GaTi4GeN2 in P-6m2, No. 187 / r²SCAN+D3(BJ)-ATM / V/N 12.7 Å³/atom
CsRbH2I4 in I422 / r²SCAN+D4 / V/N 39.8 Å³/atom
pyrite-type SiP2 in Pa-3, No. 205 / PBEsol / V/N 15.4 Å³/atom [observed: volume = 15.36 Å³/atom (diffraction)]
CaIn2O4 (calcium indium oxide) in Fd-3m, No. 227, (001) biaxial strain, ε = -1.2% / r2SCAN / V/N 14.2 Å³/atom
AuAsSe in Cm, No. 8 / LDA / V/N 19.9 Å³/atom
intermetallic AuAg in R-3m, No. 166 / r2SCAN / V/N 17.4 Å³/atom
Zn2Cd3Se2Te3 in Imm2, at 2 GPa / MACE-MPA-0 (machine-learned potential) / V/N 29.9 Å³/atom
L12 Pd3Sn in Pm-3m / HSE06 / V/N 16.0 Å³/atom [observed: volume = 15.61 Å³/atom (diffraction)]
In3Ga2AsP4 in R3m / PBEsol / V/N 23.8 Å³/atom
Au2Te2S in C2/m / HSE06 / V/N 29.9 Å³/atom
VBaO2H in P4/mmm, No. 123 / r2SCAN / V/N 12.5 Å³/atom
intermetallic ZrNi5 in Cmmm, No. 65, +0.8% strain applied along the [010] axis / PET-OMAD-S (machine-learned potential) / V/N 11.9 Å³/atom
PbCsCO3F in P-6m2, No. 187 / PBEsol+SOC / V/N 17.7 Å³/atom [observed: volume = 18.35 Å³/atom (293 K, diffraction)]
Sc3Ir2Ag in P4/mmm / LAK / V/N 18.5 Å³/atom
Zr2CO in R-3m, No. 166, +0.5% strain applied along the [0001] axis / AM05 / V/N 12.4 Å³/atom
Cd3Mg3S4Se2 in P4mm, No. 99 / PBEsol / V/N 19.5 Å³/atom
InHf2C MAX phase / TM / V/N 17.3 Å³/atom
Cu2Se (copper selenide) in Pn-3m, No. 224 / MACE-MPA-0+D3(BJ) (machine-learned potential) / V/N 22.8 Å³/atom [observed: Cu2Se (F-43m): volume = 16.60 Å³/atom (diffraction)]
InRhF6 (indium rhodium fluoride) in R-3, No. 148 / PET-MAD-S 1.6+D3(BJ) (machine-learned potential) / V/N 12.7 Å³/atom
Al2Ga3PSb4 in R3m, No. 160 / LDA / V/N 26.4 Å³/atom
Zr3N4 (zirconium nitride) in C2/m, No. 12 / r2SCAN (remark: doubtful: two programs disagree under PBEsol) / V/N 13.6 Å³/atom [observed: Zr3N4 (I-43d): volume = 10.94 Å³/atom (diffraction)]
intermetallic Mg2CoSn in P63/mmc, No. 194, +2% strain applied along the [11-20] axis / r2SCAN / V/N 18.2 Å³/atom
intermetallic IrCuZnSn in I-4m2, No. 119 / PBEsol / V/N 14.8 Å³/atom
LiInTe2 (lithium indium telluride) in P-3m1, No. 164, at a pressure of 6 GPa / PBE0+SOC / V/N 23.7 Å³/atom
In2AlN3 in P3m1 / AM05 / V/N 13.8 Å³/atom
AgCu6Ge (silver copper germanide) in P-6m2, No. 187 / MACE-MPA-0 (machine-learned potential) / V/N 13.2 Å³/atom
PbS2 in I4/mcm, +1.2% uniaxial strain along [100] / PBEsol / V/N 23.0 Å³/atom
full-Heusler SnRu2Zr, (001) biaxial strain, ε = -0.5% / r2SCAN / V/N 16.5 Å³/atom
AlGa2PAs2 in I-4m2, +2% uniaxial strain along [100] / LDA / V/N 21.6 Å³/atom
Sc2InGa2N5 (scandium indium gallium nitride) in I4mm, No. 107 / PBEsol / V/N 10.9 Å³/atom
InGa2AlP4 in I-42m / TM / V/N 21.3 Å³/atom
intermetallic Ba2AuIn3 in Cm, No. 8 / r²SCAN+SOC / V/N 30.9 Å³/atom